According to HSE06, the (11-20) face of hexagonal AlV4MgC2 (space group P-6m2) (7.3-Å-thick slab) has a theoretical E_gap of 0.00 eV.
At the HSEsol level, a substitutional Sc impurity at the W site (Sc_W) in a sheet of WSe2 (tungsten(IV) selenide) (x_Sc = 14.3%) shows a work function φ of 5.53 eV.
According to r²SCAN, the (001) face of orthorhombic Sc3Se2S (space group Immm) (11.4-Å-thick slab) has an average DOS within approximately ±0.2 eV of the Fermi level of 0.487 states/eV per atom.
At the r²SCAN level, a neutral vacant Sn site (Vac_Sn) (site 3 of 5) in trigonal BiSn5Cu4Au2 (space group P3m1) (calculated in a cell of 36 atoms) shows an average DOS within approximately ±0.4 eV of the Fermi level of 0.358 states/eV per atom.
At the PET-OMAD-S (machine-learned potential) level, monoclinic ZnHg2Te3 (space group Cc) (remark: without LO-TO splitting) shows a highest phonon wavenumber at q = 0 (without LO–TO splitting) of 176 cm-1.
According to PBEsol, triclinic Ni2Hf4AsP (space group P-1) has an E_f of -0.94 eV/atom.
At the PET-OMat-S (machine-learned potential) level, a neutral Sn-on-Si antisite (Sn_Si) (site 4 of 4) in monoclinic Sn3Si4 (space group C2/m) (42-atom supercell, Si-rich conditions) shows a ΔEf of -0.78 eV.
According to PBEsol, a substitutional Ta impurity at the Cr site (Ta_Cr) in L12 Pt3Cr (space group Pm-3m) (1/8 substitution) has an average DOS within approximately ±0.4 eV of the Fermi level of 1.000 states/eV per atom, a spin polarization ratio near the Fermi energy of 60.24 % and a maximum atom-resolved spin moment of 2.893 μB.
At the r²SCAN level, Fe7Ga3 (space group C2/m) shows a magnetic moment per atom of 1.73 μ_B/atom.
At the HSEsol level, a (100) film of VTaC2 (about 13 Å thick) shows an average DOS within approximately ±0.2 eV of the Fermi level of 0.296 states/eV per atom.
According to HISS, a substitutional vanadium impurity at the W site in monoclinic Pb2CoWO6 (lead cobalt tungstate) (space group C2/m) (1/4 substitution) (remark: not the ground state) has a theoretical largest spacing between adjacent energy levels near the Fermi level of 2.079 eV, a theoretical ε(lowest unoccupied) − ε(highest occupied) of 0.024 eV, a net spin magnetic moment per cell of 13 μB and a maximum atom-resolved spin moment of 3.006 μB.
At the MACE-MPA-0 (machine-learned potential) level, trigonal Co3FeMn6Ge6 (space group P312) shows an incompressibility of 111 GPa.
According to PBEsol, La13Zn2 (space group P-1) has an average DOS within approximately ±0.4 eV of the Fermi level of 1.368 states/eV per atom.
According to HSE06, the (001) face of monoclinic Al2GaInO6 (space group C2/c) (10.4-Å-thick slab) has a theoretical lowest direct bandgap of 3.348 eV.
At the HSE06 level, tetragonal Al4GaAs2Sb3 (space group I-4m2) shows a theoretical lowest direct bandgap of 1.593 eV.
At the HSE06 level, the (110) face of tetragonal Ga3Ni2Mn (space group P4/mmm) (3.9-Å-thick slab) (remark: doubtful: it includes the strain energy of another functional's geometry) shows a γ_surf of 1.12 J/m².
According to SevenNet-0 (machine-learned potential), orthorhombic TiZr2Sc6Mg6 (space group Fmmm) has a volume per atom of 23.1 Å^3/atom.
According to r²SCAN, a neutral Au-on-Cu antisite (Au_Cu) (site 2 of 7) in orthorhombic AlCu14Au (space group Amm2) (calculated in a cell of 48 atoms) has an average DOS within approximately ±0.4 eV of the Fermi level of 0.295 states/eV per atom.
At the PBEsol level, the (10-10) face of MAX-phase GaTi2N (10.3-Å-thick slab) shows a γ_surf of 2.75 J/m².
According to PBEsol+DMFT, the (100) face of monoclinic SnAuPd4 (space group C2/m) (8.4-Å-thick slab) has a maximum dynamically screened moment of a d shell in the paramagnetic state of 0.014 μB, a maximum short-time (τ = 0) d-shell moment of 0.652 μB and a quasiparticle mass enhancement factor m*/mb of 1.031.
According to vdW-DF3-opt2, the (100) face of monoclinic Al3Cu8 (space group C2/m) (8.0-Å-thick slab) has a theoretical E_gap of 0.00 eV.
At the PBEsol level, the (100) face of tetragonal CuSrGe (space group I4_1md) (8.6-Å-thick slab) shows an average DOS within approximately ±0.2 eV of the Fermi level of 0.566 states/eV per atom.
According to PBEsol, a neutral Ga interstitial in In7GaTe8 (space group C2) (32-atom cell) has a maximum host-atom displacement Δr_max of 1.127 Å.
Experimentally, Pb2O3 (P21/c) has a volume of 15.28 Å³/atom (diffraction). According to r²SCAN, orthorhombic Pb2O3 (dilead trioxide) (space group Pnma) has a volume per atom of 15.0 Å^3/atom.